Calculations on β-Ta [P4_2/mnm] with spline MEAM (force field) yield a cell volume per atom of 18.5 Å³/atom. Experiment gives Ta (P-421m) a volume of 18.41 Å³/atom (diffraction).
Calculations on SnSrO2 [P2_1/m] with DFT-LDA yield a cell volume per atom of 18.6 Å³/atom.
Calculations on AlB3P4 [Imm2] with GFN1-xTB (tight binding) (remark: doubtful: it relaxed to a cell whose proportions differ from the given one's by over 8%) yield a cell volume per atom of 19.2 Å³/atom.
With GGA-PBEsol, we obtain for InBNSb [P3m1] (+0.75% (11-20) biaxial strain) a cell volume per atom of 17.3 Å³/atom.
With PBE+D3(BJ), we obtain for AlB5As6 [P-6m2] a cell volume per atom of 19.1 Å³/atom.
With GGA-PBE, we obtain for BiSbSe3 [Cc] a cell volume per atom of 30.5 Å³/atom.
With GGA-PBE, we obtain for purple plague (Al2Au) [Fm-3m] a cell volume per atom of 18.5 Å³/atom. Measurements on it find a volume of 18.00 Å³/atom (diffraction).
Calculations on La2ScLuO6 [P4/mmm] with MACE-MPA-0 (machine-learned potential) yield a cell volume per atom of 14.3 Å³/atom.